First-principles data

Measurements on BaMgF4 (Cmc21) find an optical gap of 9.5 eV (absorption onset from transmission and excitation spectra). At the PBE+SOC level, BaMgF4 [P4/mmm] shows a theoretical smallest direct gap of 5.371 eV.